Simulation summary

| Formula | Space group | System | Method | Calculated band gap [eV] | lab value |
|---|---|---|---|---|---|
| vacancy-ordered double perovskite Cs<sub>2</sub>SnI<sub>6</sub> (111) surface | - | 13.9 Å film | HSE06@PBE | 1.2 | - |
| TaIn | Pm-3m | - | PBE | 0.0 | - |
| PbO | P4/nmm | 2D slab, 3 layers | HSE06@PBE | 2.4 | bulk PbO (tetragonal alpha-PbO, P4/nmm): band gap 1.9 eV (optical measurement) |
| TiGeSi | C2/c | (010) surface, 4.2 Å film | PBE | 0.0 | - |
| HfVS4 | P2/c | - | PBE | 0.0 | - |
| WMo<sub>2</sub>AlN<sub>4</sub> (010) surface | Cm | 7.7 Å film | r2SCAN | 0.0 | - |
| BeNi | Pm-3m | (110) surface, 9.1 Å film | LDA | 0.0 | - |
| ferroelectric LiNbO<sub>3</sub> | R3c | - | HSE06@PBE | 5.5 | band gap 4.09 eV (UV absorption edge) |
| γ-P<sub>3</sub>N<sub>5</sub> | - | - | HSE06 | 4.2 | P3N5 (amorphous): optical gap 5.1 eV (film, approximate value) |
| Cd<sub>2</sub>SSe (11-20) surface | R3m | 6.3 Å film | GLLB-SC | 3.0 | - |
| B1 LiH (110) surface | - | 11.4 Å film | LDA | 2.7 | - |
| Co<sub>2</sub>P (010) surface | Pnma | 5.2 Å film | PBEsol | 0.0 | - |
| Sc<sub>2</sub>Hf<sub>2</sub>Cu<sub>3</sub>Ag | I4mm | - | LAK | 0.0 | - |
| Ru<sub>2</sub>CoNiSi<sub>8</sub> | C2/m | - | AM05 | 0.0 | - |
| Ga<sub>2</sub>TeSe | R3m | 2D slab, 4 layers | HSE06@PBE | 1.0 | GaTe0.5Se0.5 (alloy, monoclinic, C2/m): band gap 1.8 eV (nanostructure, photoluminescence) |
| H-LaBO<sub>3</sub> (010) surface | - | 10.3 Å film | PW91 | 3.9 | - |
| cubic diamond (C) | - | (111) facet, 12.3 Å film, hydrogen-capped | PBEsol | 2.7 | bulk C (diamond, Fd-3m): band gap 5.5 eV |
| Mg<sub>3</sub>ZnO<sub>4</sub> (11-20) surface | R-3m | 7.6 Å film | PBEsol | 1.3 | - |
| Y<sub>2</sub>Al<sub>3</sub>As<sub>2</sub> | C2/m | - | PBEsol | 0.0 | - |
| Sb<sub>6</sub>Se<sub>2</sub>Te<sub>7</sub> | C2/m | - | HSE06 | 0.4 | - |
| marcasite-type CuSe<sub>2</sub> (100) surface | - | 5.0 Å film | optB88-vdW | 0.0 | bulk CuSe2 (phase not stated): band gap 0 eV (a metal, no gap) |
| NaTaN2 | R-3m | (11-20) surface, 7.8 Å film | HSE06@PBE | 2.1 | - |
| GeSb2Te4 | R3m | - | HSE06 | 0.4 | - |
| Sc<sub>3</sub>Al<sub>2</sub>N<sub>5</sub> | C2/m | - | HSE06+D3(BJ) | 1.8 | - |
| Li<sub>4</sub>Zn<sub>4</sub>As<sub>3</sub>P | P-43m | - | HSE06 | 1.6 | - |
| anti-CdCl2-type Cs2O | R-3m | (11-20) surface, 8.3 Å film | PBEsol | 0.8 | bulk Cs2O (R-3m): band gap 2.0 eV |
| Zr<sub>2</sub>O<sub>2</sub>STe | P2<sub>1</sub> | - | HSE06@PBE | 2.6 | - |
| SnSSe | P2<sub>1</sub>/m | 2D slab, 2 layers | HSE06 | 1.5 | SnSSe (alloy, P-3m1): band gap 1.59 eV (nanostructure, diffuse reflectance) |
| RuFe (110) surface | Pm-3m | 10.5 Å film | LDA (VWN) | 0.0 | - |
| ScAlN2 | R3m | (11-20) surface, 9.8 Å film | r2SCAN | 2.4 | - |
| wurtzite BP | P63mc | (11-20) surface, 6.3 Å film | HSEsol | 2.1 | bulk BP (F-43m): band gap 2.0 eV (298 K) |
| SnGeO<sub>4</sub> | I4<sub>1</sub>md | - | TPSS | 1.0 | - |